Relaxed structures from a DFT study of Y on Bi's site in SrBi2Ta2O9 (Cmc21)

They can include metastable forms and reference structures, such as a clean host or a free molecule. Learned potentials proposed many of the starting structures, and made any amorphous part.

A periodic cell (Bi15O72Sr8Ta16Y), relaxed in r2SCAN with forces of up to 0.16 eV/Å left:
112
Lattice="0 0 -11.1166 0 11.1055 -5.5583 12.5713 -2.7764 0" pbc="T T T"
O 10.467 8.395 -15.528
O 1.699 8.372 -15.404
O 6.296 8.415 -15.098
O 8.626 4.549 -14.115
O 0.008 6.682 -14.069
O 3.951 7.32 -14.12
Ta 10.472 4.175 -14.013
Ta 2.106 6.943 -14.009
Sr 0.001 9.719 -13.991
Bi 5.032 3.994 -13.524
Bi 7.53 6.775 -13.512
Bi 5.035 9.563 -13.521
O 10.446 2.683 -12.754
O 2.159 5.444 -12.75
O 10.457 8.235 -12.756
O 1.653 2.708 -12.631
O 10.875 5.49 -12.623
O 1.706 8.263 -12.622
O 6.307 2.729 -12.329
O 6.252 5.483 -12.312
O 6.305 8.254 -12.323
O 8.606 1.017 -11.312
O 12.569 1.639 -11.312
O 3.905 3.583 -11.321
O 8.625 6.567 -11.327
O 3.954 9.335 -11.318
O 0.009 9.968 -11.318
Sr 12.55 -1.408 -11.214
Ta 10.46 1.375 -11.235
Ta 2.088 4.127 -11.236
Sr 0.005 6.928 -11.215
Ta 10.474 6.932 -11.237
Ta 2.106 9.71 -11.242
Bi 7.508 -1.192 -10.716
Y 5.098 1.607 -10.741
Bi 7.558 4.362 -10.724
Bi 5.032 7.143 -10.747
O 2.112 0.084 -10.004
O 10.45 2.854 -9.968
O 2.159 5.612 -9.975
O 10.452 8.404 -9.968
O 10.892 5.601 -9.855
O 1.705 8.374 -9.855
O 10.87 0.045 -9.85
O 1.633 2.825 -9.846
O 6.234 0.073 -9.504
O 6.371 2.914 -9.497
O 6.269 5.668 -9.543
O 6.298 8.434 -9.544
O 3.938 1.769 -8.713
O 8.621 -1.027 -8.558
O 8.646 4.594 -8.55
Ta 10.467 -1.381 -8.459
O 0.005 1.127 -8.523
Ta 2.104 1.403 -8.478
Ta 10.483 4.18 -8.458
O 0.011 6.682 -8.546
Ta 2.106 6.947 -8.463
O 3.951 7.337 -8.537
Sr 12.567 1.39 -8.427
Sr 0.005 9.723 -8.44
Bi 7.519 1.222 -7.957
Bi 5.072 4.013 -7.991
Bi 7.544 6.792 -7.966
Bi 5.011 9.55 -7.952
O 2.156 -0.098 -7.22
O 10.456 2.69 -7.195
O 2.119 5.458 -7.197
O 10.454 8.231 -7.195
O 10.866 -0.064 -7.068
O 1.736 2.705 -7.07
O 10.899 5.488 -7.065
O 1.694 8.259 -7.07
O 6.281 2.676 -6.758
O 6.282 5.47 -6.777
O 6.3 8.263 -6.764
O 6.249 -0.079 -6.741
O 8.618 1.015 -5.77
O 0.001 4.387 -5.756
O 8.628 6.54 -5.773
O 3.945 9.333 -5.77
O 0.004 9.954 -5.753
Sr 0.001 1.386 -5.658
Ta 10.466 1.374 -5.68
O 3.96 3.786 -5.746
Ta 2.116 4.15 -5.68
Ta 10.474 6.919 -5.68
Ta 2.088 9.693 -5.682
Sr 0.007 6.916 -5.65
Bi 7.532 -1.196 -5.169
Bi 5.022 1.574 -5.172
Bi 7.543 4.35 -5.179
Bi 5.023 7.123 -5.181
O 2.119 0.085 -4.422
O 10.47 2.849 -4.409
O 2.111 5.627 -4.412
O 10.86 0.041 -4.29
O 1.699 2.821 -4.293
O 10.885 5.591 -4.292
O 6.255 0.097 -3.965
O 6.295 2.871 -3.976
O 6.266 5.645 -3.989
O 12.564 -1.644 -2.973
O 8.608 -1.019 -2.971
O 3.94 1.778 -2.955
Ta 10.457 -1.378 -2.895
Ta 2.088 1.401 -2.899
Sr 12.562 1.388 -2.881
Bi 7.502 1.241 -2.384
O 2.125 -0.103 -1.652
O 10.862 -0.06 -1.504
O 6.171 -0.011 -1.154

A periodic cell (Bi15O72Sr8Ta16Y, charge +2), relaxed in r2SCAN with forces of up to 0.26 eV/Å left:
112
Lattice="0 0 -11.1166 0 11.1055 -5.5583 12.5713 -2.7764 0" pbc="T T T"
O 10.44 8.428 -15.558
O 1.686 8.381 -15.397
O 6.406 8.406 -15.086
O 8.619 4.535 -14.055
O 0.004 6.705 -14.067
O 3.957 7.366 -14.092
Ta 10.474 4.185 -13.981
Ta 2.091 6.961 -14.005
Sr 0.002 9.725 -13.978
Bi 5.051 4.065 -13.545
Bi 7.564 6.763 -13.46
Bi 4.968 9.487 -13.401
O 10.457 2.672 -12.763
O 2.134 5.461 -12.751
O 10.422 8.224 -12.769
O 1.679 2.709 -12.616
O 10.874 5.501 -12.603
O 1.695 8.265 -12.617
O 6.319 2.773 -12.317
O 6.257 5.496 -12.261
O 6.285 8.213 -12.287
O 8.64 0.924 -11.43
O 3.953 9.33 -11.398
O 3.915 3.707 -11.328
O 0.004 4.421 -11.299
O 8.614 6.568 -11.277
O 0.024 9.978 -11.303
Sr 12.569 -1.403 -11.199
Ta 10.463 1.362 -11.234
Ta 2.062 4.162 -11.231
Sr 12.568 4.164 -11.203
Ta 10.457 6.937 -11.218
Ta 2.074 9.719 -11.231
O 6.197 -0.119 -10.779
Y 4.941 1.79 -10.775
Bi 5.043 7.045 -10.757
Bi 7.844 -1.604 -10.739
Bi 7.558 4.309 -10.701
O 2.091 0.086 -10.006
O 10.397 2.862 -9.988
O 2.138 5.633 -9.962
O 10.462 8.427 -9.979
O 10.873 0.061 -9.841
O 1.676 2.825 -9.84
O 10.88 5.61 -9.839
O 1.729 8.387 -9.84
O 6.349 2.858 -9.483
O 6.25 5.608 -9.508
O 6.274 8.377 -9.531
O 8.596 -1.037 -8.695
O 3.968 1.69 -8.704
O 12.544 -1.628 -8.511
Ta 2.127 1.399 -8.469
O 12.563 3.902 -8.54
Ta 10.467 4.17 -8.462
O 8.622 4.574 -8.529
O 3.942 7.339 -8.468
Ta 10.486 -1.379 -8.446
Sr 0.004 4.156 -8.42
Ta 2.077 6.944 -8.438
Sr 12.561 6.948 -8.432
Bi 5.126 4.03 -7.954
Bi 7.567 6.767 -7.974
Bi 4.91 9.401 -7.958
Bi 7.649 1.304 -7.723
O 2.129 -0.101 -7.227
O 10.417 2.666 -7.217
O 2.107 5.456 -7.183
O 10.461 8.231 -7.208
O 10.795 -0.072 -7.056
O 1.76 2.709 -7.066
O 1.644 8.266 -7.07
O 10.854 5.474 -7.048
O 6.284 -0.079 -6.81
O 6.332 8.285 -6.758
O 6.366 2.736 -6.686
O 6.295 5.496 -6.744
O 8.602 1.076 -5.758
O 12.541 1.609 -5.772
O 8.603 6.665 -5.756
O 12.556 7.178 -5.752
O 3.905 9.241 -5.812
Sr 0.003 1.398 -5.651
O 3.982 3.788 -5.689
Ta 2.147 4.149 -5.664
Ta 10.492 6.911 -5.678
Ta 2.075 9.693 -5.68
Ta 10.519 1.403 -5.65
Sr 0.004 6.927 -5.633
Bi 7.513 -1.217 -5.055
Bi 5.008 1.595 -5.077
Bi 7.566 4.368 -5.14
Bi 5.053 7.141 -5.147
O 2.163 0.096 -4.43
O 10.47 2.879 -4.411
O 2.102 5.633 -4.406
O 10.844 0.063 -4.28
O 1.682 2.833 -4.294
O 10.85 5.609 -4.274
O 6.244 0.097 -3.873
O 6.328 2.895 -3.947
O 6.281 5.643 -3.932
O 8.614 -1.011 -2.953
O 0.01 1.134 -2.993
O 3.942 1.823 -2.98
Ta 10.477 -1.374 -2.884
Ta 2.084 1.408 -2.893
Sr 0.008 4.178 -2.863
Bi 7.565 1.32 -2.345
O 2.137 -0.098 -1.652
O 10.912 -0.072 -1.504
O 5.995 0.08 -1.123

A periodic cell (Bi15O72Sr8Ta16Y, charge +4), relaxed in r2SCAN with forces of up to 0.31 eV/Å left:
112
Lattice="0 0 -11.1166 0 11.1055 -5.5583 12.5713 -2.7764 0" pbc="T T T"
O 10.463 8.377 -15.475
O 1.775 8.407 -15.356
O 6.327 8.371 -15.057
O 8.63 4.545 -14.161
O 3.994 7.297 -14.066
Ta 10.473 4.184 -13.997
O 0.05 6.709 -14.014
Ta 2.138 6.939 -13.952
Sr 0 9.704 -13.962
Bi 7.543 6.844 -13.588
Bi 5.031 9.515 -13.469
O 10.479 2.72 -12.687
O 2.288 5.414 -12.735
O 10.434 8.288 -12.693
O 1.723 2.721 -12.596
O 10.831 5.523 -12.615
O 1.741 8.264 -12.574
O 6.283 5.504 -12.41
O 6.126 2.828 -12.288
O 6.358 8.262 -12.277
O 3.956 2.988 -11.477
O 8.581 1.011 -11.272
O 0.106 4.477 -11.279
O 8.616 6.518 -11.28
O 12.537 7.177 -11.28
O 3.996 9.367 -11.25
Sr -0.001 1.357 -11.197
Ta 10.39 1.379 -11.212
Ta 1.954 4.153 -11.217
Sr 12.54 4.222 -11.201
Ta 10.532 6.973 -11.208
Ta 2.146 9.708 -11.216
O 5.343 3.039 -11.047
Bi 7.679 4.634 -10.83
Bi 7.492 -1.205 -10.7
Y 4.483 0.771 -10.725
Bi 5.005 7.117 -10.715
O 2.248 0.185 -10.059
O 2.326 5.607 -9.987
O 10.908 0.057 -9.854
O 10.525 2.838 -9.92
O 10.398 8.412 -9.901
O 1.688 2.868 -9.797
O 10.878 5.607 -9.833
O 1.731 8.385 -9.835
O 6.279 5.625 -9.561
O 6.194 0.045 -9.503
O 6.328 8.402 -9.523
O 3.967 1.702 -8.663
O 8.636 4.562 -8.572
O 3.997 7.342 -8.556
Ta 10.499 -1.365 -8.452
O 8.64 -0.962 -8.526
O 0.026 1.126 -8.521
O 0.084 6.71 -8.523
Ta 2.13 6.928 -8.472
Ta 2.112 1.411 -8.419
Sr 12.554 1.412 -8.395
Ta 10.472 4.196 -8.442
Sr 0.028 9.733 -8.428
Bi 4.995 9.505 -8.01
Bi 7.575 1.116 -7.907
Bi 7.493 6.786 -7.939
Bi 4.899 4.043 -7.725
O 2.127 -0.125 -7.212
O 2.185 5.445 -7.207
O 10.901 -0.032 -7.066
O 10.5 2.738 -7.144
O 10.91 5.527 -7.061
O 10.472 8.281 -7.126
O 1.773 2.707 -7.029
O 1.818 8.266 -7.031
O 6.292 2.686 -6.838
O 6.307 -0.135 -6.717
O 6.207 5.504 -6.716
O 6.274 8.269 -6.739
O 8.619 1.035 -5.836
O 0.04 4.41 -5.753
Ta 10.469 1.379 -5.671
O 3.983 3.838 -5.748
O 8.614 6.525 -5.734
Ta 10.45 6.918 -5.657
O 4.003 9.614 -5.675
Ta 2.055 9.666 -5.667
O 0.057 9.962 -5.705
Sr 0.008 1.394 -5.636
Ta 2.055 4.185 -5.639
Sr 0.007 6.939 -5.633
Bi 7.55 -1.281 -5.206
Bi 7.601 4.326 -5.195
Bi 5.014 7.14 -5.178
Bi 5.043 1.508 -5.145
O 2.058 0.096 -4.417
O 10.509 2.821 -4.36
O 2.128 5.662 -4.398
O 10.855 0.046 -4.289
O 1.704 2.86 -4.265
O 10.906 5.582 -4.288
O 6.293 0.05 -3.977
O 6.297 2.9 -3.974
O 6.259 5.633 -4.013
O 3.956 1.757 -3.09
O 12.553 -1.599 -2.939
Ta 10.5 -1.354 -2.852
Ta 2.12 1.406 -2.897
Sr 12.546 1.412 -2.889
O 8.631 -0.879 -2.849
Bi 5.027 4.158 -2.666
Bi 7.532 1.047 -2.382
O 2.162 -0.063 -1.638
O 10.914 0.007 -1.472
O 6.153 -0.06 -1.166

A periodic cell (Bi15O72Sr8Ta16Y, charge +4, atomic moments summing to 1.7 μB), relaxed in r2SCAN with forces of up to 0.18 eV/Å left:
112
Lattice="0 0 -11.1166 0 11.1055 -5.5583 12.5713 -2.7764 0" pbc="T T T"
O 10.455 8.411 -15.5
O 1.829 8.437 -15.354
O 6.303 8.378 -15.055
O 8.619 4.565 -14.187
O 0.013 6.737 -14.068
Ta 10.47 4.186 -14.006
Sr 12.564 6.932 -13.974
Ta 2.117 6.956 -13.958
O 3.992 7.226 -14.007
Bi 4.86 4.227 -13.661
Bi 7.518 6.786 -13.591
Bi 5.007 9.47 -13.478
O 2.161 5.413 -12.779
O 10.435 2.7 -12.748
O 10.433 8.266 -12.737
O 1.613 2.694 -12.624
O 10.819 5.505 -12.613
O 1.715 8.269 -12.58
O 6.321 5.308 -12.408
O 6.319 8.183 -12.281
O 6.177 2.539 -12.123
O 8.655 0.922 -11.385
O 3.895 3.513 -11.443
O 12.568 1.654 -11.296
O 8.604 6.613 -11.281
O 12.55 7.215 -11.292
O 3.986 9.311 -11.25
Sr 12.559 -1.396 -11.174
Ta 10.503 1.392 -11.22
Ta 2.119 4.099 -11.237
Sr 0 6.943 -11.203
Ta 10.56 6.986 -11.223
Ta 2.156 9.72 -11.219
O 6.369 2.577 -10.87
Bi 7.485 -1.168 -10.704
Y 4.442 0.885 -10.75
Bi 7.834 4.705 -10.693
Bi 4.988 7.08 -10.672
O 2.259 0.231 -10.099
O 2.193 5.651 -10.01
O 10.452 2.866 -9.947
O 10.856 5.607 -9.856
O 10.394 8.42 -9.946
O 10.877 0.052 -9.838
O 1.666 2.87 -9.809
O 1.708 8.416 -9.828
O 6.126 0.064 -9.55
O 6.309 5.623 -9.537
O 6.306 8.395 -9.524
O 3.962 1.751 -8.71
O 8.64 4.599 -8.555
O 3.982 7.32 -8.578
Ta 10.471 -1.354 -8.452
O 8.61 -0.954 -8.507
O 0.034 1.125 -8.515
O 0.029 6.74 -8.514
Ta 2.119 6.934 -8.491
Ta 2.103 1.42 -8.425
Sr 0 4.189 -8.435
Ta 10.508 4.194 -8.428
Sr 0.016 9.717 -8.412
Bi 4.997 9.57 -8.005
Bi 7.532 1.098 -7.871
Bi 7.485 6.824 -7.886
Bi 4.887 4.03 -7.703
O 2.163 -0.133 -7.244
O 10.489 2.716 -7.18
O 2.155 5.449 -7.233
O 10.5 8.248 -7.162
O 10.902 -0.039 -7.068
O 1.784 2.716 -7.039
O 10.885 5.526 -7.045
O 1.82 8.262 -7.027
O 6.251 2.66 -6.766
O 6.269 -0.183 -6.73
O 6.169 5.539 -6.695
O 6.239 8.301 -6.735
O 8.606 1.026 -5.862
O 0.03 4.412 -5.758
O 4.004 9.751 -5.752
Sr 0.018 1.419 -5.653
Ta 10.458 1.379 -5.677
O 3.967 3.886 -5.742
O 8.585 6.567 -5.712
Ta 2.05 9.692 -5.683
O 0.058 9.966 -5.681
Ta 2.042 4.206 -5.646
Ta 10.421 6.929 -5.647
Sr 0 6.958 -5.625
Bi 7.526 -1.36 -5.245
Bi 5.012 7.127 -5.183
Bi 7.524 4.305 -5.106
Bi 5.042 1.535 -5.044
O 2.142 0.136 -4.459
O 10.475 2.848 -4.408
O 2.117 5.695 -4.426
O 10.827 0.065 -4.29
O 1.735 2.876 -4.267
O 10.886 5.61 -4.29
O 6.333 0.047 -4.001
O 6.187 5.657 -3.991
O 6.22 2.943 -3.854
O 12.544 -1.635 -3.037
Ta 10.541 -1.381 -2.867
O 8.622 -0.985 -2.887
Ta 2.098 1.416 -2.893
Sr 12.554 1.422 -2.853
O 3.958 1.775 -2.905
Bi 7.724 0.945 -2.433
O 2.072 -0.084 -1.685
O 10.912 -0.041 -1.511
O 6.209 -0.028 -1.229

A periodic cell (Bi15O72Sr8Ta16Y, charge +3, atomic moments summing to 0.9 μB), relaxed in r2SCAN with forces of up to 0.38 eV/Å left:
112
Lattice="0 0 -11.1166 0 11.1055 -5.5583 12.5713 -2.7764 0" pbc="T T T"
O 10.448 8.41 -15.498
O 1.809 8.443 -15.355
O 6.301 8.366 -15.05
O 8.624 4.571 -14.166
O 0.012 6.734 -14.076
Ta 10.476 4.189 -14.003
Sr 12.568 6.935 -13.972
Ta 2.119 6.958 -13.965
O 3.982 7.258 -14.017
Bi 7.521 6.81 -13.583
Bi 4.929 4.116 -13.54
Bi 5.001 9.49 -13.47
O 2.143 5.422 -12.779
O 10.445 2.704 -12.741
O 10.46 8.267 -12.729
O 1.607 2.697 -12.622
O 10.843 5.507 -12.611
O 1.707 8.268 -12.582
O 6.307 5.438 -12.352
O 6.25 2.638 -12.296
O 6.326 8.225 -12.279
O 8.65 0.936 -11.355
O 3.869 3.546 -11.449
O 0 4.434 -11.3
O 8.621 6.579 -11.283
O 12.557 7.204 -11.284
O 3.976 9.319 -11.269
Sr 12.561 -1.395 -11.179
Ta 10.487 1.391 -11.217
Ta 2.086 4.117 -11.232
Sr -0.001 6.946 -11.197
Ta 10.541 6.973 -11.218
Ta 2.143 9.721 -11.223
O 6.132 2.676 -10.937
Y 4.535 0.908 -10.765
Bi 7.777 4.623 -10.772
Bi 7.482 -1.209 -10.702
Bi 5.025 7.062 -10.698
O 2.268 0.243 -10.105
O 2.176 5.655 -10.008
O 10.472 2.864 -9.94
O 10.401 8.421 -9.943
O 10.884 0.053 -9.834
O 1.659 2.877 -9.805
O 10.873 5.611 -9.844
O 1.716 8.419 -9.822
O 6.148 0.029 -9.516
O 6.319 5.602 -9.543
O 6.321 8.375 -9.52
O 3.969 1.757 -8.708
O 3.984 7.306 -8.566
O 8.622 -0.965 -8.484
O 0.038 1.121 -8.527
O 8.64 4.588 -8.544
O 0.038 6.739 -8.502
Ta 2.119 6.942 -8.483
Ta 10.48 -1.356 -8.449
Ta 2.11 1.421 -8.438
Sr 12.568 1.424 -8.433
Ta 10.487 4.198 -8.43
Sr 0.017 9.72 -8.415
Bi 5.009 9.521 -7.994
Bi 7.537 1.102 -7.887
Bi 7.501 6.773 -7.908
Bi 4.9 4.023 -7.732
O 2.158 -0.129 -7.249
O 10.485 2.717 -7.176
O 2.152 5.449 -7.23
O 10.493 8.258 -7.157
O 10.912 -0.037 -7.066
O 1.764 2.713 -7.043
O 10.896 5.528 -7.046
O 1.816 8.269 -7.024
O 6.262 2.66 -6.795
O 6.269 -0.153 -6.714
O 6.18 5.512 -6.695
O 6.253 8.259 -6.724
O 8.612 1.019 -5.852
O 3.96 3.861 -5.774
O 0.027 4.424 -5.759
Sr 0.013 1.407 -5.656
Ta 10.463 1.382 -5.678
Ta 2.043 4.202 -5.652
O 8.601 6.548 -5.723
Ta 10.432 6.929 -5.651
Ta 2.066 9.703 -5.678
O 4.007 9.725 -5.738
O 0.056 9.972 -5.685
Sr 0.008 6.964 -5.633
Bi 7.523 -1.331 -5.221
Bi 5.028 7.085 -5.163
Bi 5.035 1.531 -5.057
Bi 7.534 4.301 -5.104
O 2.128 0.139 -4.463
O 10.469 2.848 -4.401
O 2.119 5.693 -4.43
O 10.844 0.065 -4.291
O 1.715 2.876 -4.272
O 10.891 5.61 -4.287
O 6.299 0.03 -3.979
O 6.223 5.646 -3.974
O 6.25 2.904 -3.891
O 12.544 -1.632 -3.027
Ta 10.522 -1.372 -2.868
O 8.624 -0.954 -2.889
Ta 2.08 1.418 -2.895
Sr 12.553 1.428 -2.856
O 3.941 1.787 -2.928
Bi 7.648 0.989 -2.38
O 2.078 -0.082 -1.689
O 10.908 -0.038 -1.505
O 6.204 -0.087 -1.186

A periodic cell (Bi15O72Sr8Ta16Y, charge +3, atomic moments summing to 0.8 μB), relaxed in r2SCAN with forces of up to 0.39 eV/Å left:
112
Lattice="0 0 -11.1166 0 11.1055 -5.5583 12.5713 -2.7764 0" pbc="T T T"
Bi 7.957 9.28 -16.295
O 10.423 8.449 -15.581
O 1.684 8.4 -15.398
O 6.437 8.336 -15.111
O 0 6.715 -14.087
O 3.961 7.356 -14.123
Ta 10.479 4.178 -13.979
O 8.597 4.43 -14.027
Sr 12.566 6.949 -13.972
Ta 2.091 6.969 -14.015
Bi 5.008 4.032 -13.561
Bi 7.56 6.705 -13.458
Bi 4.98 9.475 -13.382
O 10.506 2.662 -12.773
O 2.139 5.469 -12.762
O 10.455 8.213 -12.776
O 1.71 2.707 -12.62
O 10.859 5.498 -12.606
O 1.695 8.26 -12.622
O 6.264 2.633 -12.405
O 6.239 5.433 -12.257
O 6.272 8.146 -12.312
O 8.588 1.014 -11.483
O 3.934 3.745 -11.365
O 3.956 9.332 -11.422
O 0.039 4.407 -11.278
O 8.606 6.567 -11.275
O 0.026 9.966 -11.298
Sr 0.004 1.398 -11.191
Ta 10.396 1.351 -11.248
Ta 2.049 4.187 -11.232
Sr 12.559 4.161 -11.21
Ta 10.447 6.938 -11.217
Ta 2.066 9.714 -11.231
Bi 5.051 6.997 -10.797
Y 4.842 1.852 -10.722
Bi 7.57 4.277 -10.683
O 6.202 -0.183 -10.612
O 2.175 0.118 -10.033
O 10.41 2.873 -10.005
O 2.178 5.648 -9.958
O 10.459 8.433 -9.989
O 10.826 0.072 -9.844
O 1.735 2.827 -9.842
O 10.88 5.613 -9.838
O 1.745 8.388 -9.842
O 6.252 8.382 -9.553
O 6.314 2.873 -9.518
O 6.265 5.616 -9.515
O 8.584 -1.114 -8.684
O 3.987 1.711 -8.617
O 8.609 4.554 -8.559
O 12.548 -1.616 -8.546
Ta 2.137 1.399 -8.457
Ta 10.456 4.158 -8.48
O 0.005 6.684 -8.54
Ta 10.485 -1.38 -8.438
Sr -0.001 4.146 -8.436
Ta 2.058 6.943 -8.432
Sr 12.565 6.951 -8.442
O 3.94 7.377 -8.427
Bi 7.568 6.784 -7.997
Bi 4.885 9.324 -7.992
Bi 5.132 4.026 -7.95
Bi 7.647 1.26 -7.704
O 2.11 -0.108 -7.241
O 10.42 2.67 -7.229
O 2.118 5.458 -7.183
O 10.485 8.233 -7.222
O 10.784 -0.072 -7.06
O 1.754 2.715 -7.065
O 10.822 5.477 -7.051
O 1.631 8.278 -7.067
O 6.278 -0.098 -6.772
O 6.324 5.498 -6.756
O 6.329 8.282 -6.787
O 6.386 2.738 -6.697
O 8.604 1.084 -5.751
O 12.535 1.612 -5.784
O 3.914 9.21 -5.816
Sr 0.005 1.395 -5.654
Ta 10.54 1.408 -5.652
O 3.997 3.781 -5.662
Ta 2.164 4.142 -5.665
O 8.58 6.813 -5.733
Ta 10.519 6.915 -5.688
O 12.555 7.197 -5.724
Ta 2.097 9.698 -5.682
Sr 0.002 6.926 -5.633
Bi 7.563 4.379 -5.171
Bi 5.009 1.56 -5.101
Bi 5.045 7.108 -5.146
Bi 7.548 -1.215 -5.011
O 2.169 0.098 -4.444
O 10.462 2.879 -4.418
O 2.092 5.638 -4.417
O 10.844 0.069 -4.281
O 1.679 2.838 -4.299
O 10.807 5.612 -4.277
O 6.356 2.885 -3.989
O 6.267 5.6 -3.935
O 6.317 0.162 -3.835
O 8.621 -1.03 -2.973
O 0.017 1.144 -3.003
O 3.947 1.817 -3.024
Ta 10.486 -1.373 -2.889
Ta 2.086 1.404 -2.898
Sr 0.016 4.179 -2.859
Bi 7.651 1.526 -2.549
O 2.139 -0.107 -1.665
O 10.899 -0.067 -1.497
O 5.848 0.109 -0.751

A periodic cell (Bi15O72Sr8Ta16Y, charge +3, atomic moments summing to 0.9 μB), relaxed in r2SCAN with forces of up to 0.40 eV/Å left:
112
Lattice="0 0 -11.1166 0 11.1055 -5.5583 12.5713 -2.7764 0" pbc="T T T"
O 10.385 8.434 -15.523
O 1.74 8.436 -15.374
O 6.305 8.52 -15.15
O 8.609 4.557 -14.092
O 0.038 6.731 -14.076
O 3.966 7.437 -14.069
Ta 10.469 4.207 -13.982
Ta 2.097 6.981 -13.978
Sr 12.567 6.963 -13.983
Bi 7.53 6.835 -13.581
Bi 4.993 3.96 -13.493
Bi 4.983 9.498 -13.425
O 2.164 5.456 -12.775
O 10.442 2.711 -12.744
O 10.388 8.246 -12.746
O 1.583 2.712 -12.599
O 10.899 5.512 -12.61
O 1.704 8.286 -12.588
O 6.299 5.477 -12.358
O 6.216 2.673 -12.273
O 6.298 8.221 -12.317
O 8.623 0.965 -11.392
O 3.861 3.598 -11.352
O 3.974 9.354 -11.356
O 12.56 1.691 -11.314
O 8.631 6.451 -11.316
O 12.562 7.226 -11.283
Sr 12.535 -1.405 -11.18
Y 4.547 1.443 -11.212
Ta 10.454 1.389 -11.224
Ta 2.03 4.164 -11.228
Sr 0.001 6.965 -11.183
Ta 10.52 6.966 -11.222
Ta 2.118 9.751 -11.229
Bi 7.55 -1.359 -10.964
Bi 7.672 4.516 -10.885
Bi 5.043 7.046 -10.731
O 2.197 0.205 -10.1
O 10.432 2.861 -9.953
O 2.143 5.666 -9.996
O 10.4 8.422 -9.968
O 10.871 0.073 -9.838
O 5.945 0.155 -9.779
O 1.604 2.875 -9.829
O 10.866 5.619 -9.836
O 1.735 8.433 -9.831
O 6.368 1.446 -9.701
O 6.286 5.537 -9.593
O 6.327 8.343 -9.537
O 3.911 1.852 -8.762
O 8.596 -0.91 -8.551
O 12.544 -1.637 -8.517
Ta 10.452 -1.354 -8.451
Ta 2.118 1.447 -8.473
O 8.619 4.555 -8.547
O 0.007 6.722 -8.529
Ta 2.103 6.969 -8.458
O 3.973 7.312 -8.531
Sr 12.556 1.417 -8.42
Ta 10.473 4.191 -8.444
Sr 12.565 6.947 -8.406
Bi 7.564 6.693 -7.964
Bi 4.998 9.51 -8.02
Bi 4.943 4.039 -7.825
Bi 7.876 1.189 -7.718
O 2.147 -0.099 -7.251
O 10.462 2.689 -7.171
O 2.12 5.457 -7.226
O 10.481 8.256 -7.177
O 10.846 -0.035 -7.046
O 1.745 2.72 -7.046
O 10.86 5.504 -7.045
O 1.715 8.26 -7.04
O 6.338 2.697 -6.841
O 6.344 8.287 -6.764
O 6.344 -0.015 -6.747
O 6.207 5.511 -6.747
O 3.995 3.873 -5.873
O 8.594 6.585 -5.779
O 3.957 9.474 -5.842
O 8.657 1.05 -5.659
Sr 0.03 1.418 -5.659
Ta 2.115 4.201 -5.663
O 0.049 4.398 -5.716
Ta 10.461 6.935 -5.656
O 12.553 7.173 -5.684
Ta 2.08 9.717 -5.676
Ta 10.549 1.404 -5.619
Sr 0.008 6.977 -5.626
Bi 5.182 1.468 -5.318
Bi 5.005 7.169 -5.17
Bi 7.598 -1.274 -5.059
Bi 7.519 4.378 -5.124
O 2.195 0.143 -4.44
O 10.525 2.882 -4.386
O 2.173 5.694 -4.433
O 10.895 0.062 -4.268
O 10.843 5.619 -4.267
O 1.859 2.87 -4.246
O 6.266 0.053 -3.983
O 6.253 2.862 -4
O 6.253 5.726 -3.984
O 8.621 -1.017 -2.961
O 0 1.148 -3.03
Ta 10.497 -1.361 -2.868
Ta 2.083 1.41 -2.864
Sr 0.007 4.2 -2.845
O 3.926 1.668 -2.435
Bi 7.505 1.27 -2.327
O 1.998 -0.124 -1.674
O 10.897 -0.047 -1.499
O 6.198 -0.09 -1.192
